Compound, Space group, Case, Method, Cell volume per atom [Å³ per atom], measured
B8MgTa3, "P6/mmm, #191", -, r2SCAN-L, 9.3, -
ScHBrI, R3m, -, rVV10, 21.9, -
GaInS3, "Cmc21, #36", (010) plane strained biaxially by +0.75%, HSE06+D3, 22.7, -
AgCuMo8, "P-1, #2", -, HSE06 hybrid DFT, 15.3, -
Ca3O6W, "C2/m, #12", -, MACE-MPA-0 (machine-learned potential), 13.6, Ca3O6W (P21/c): volume = 12.91 Å³/atom (diffraction)
AuInAg2, P4/mmm, -, PET-OMat-S (machine-learned potential), 19.3, -
Al2HgSrZn, "Cmcm, #63", -, MS-B86bl, 22.2, -
BeS2Se3Zn4, "R3m, #160", -, MACE-MPA-0 (machine-learned potential), 21.2, -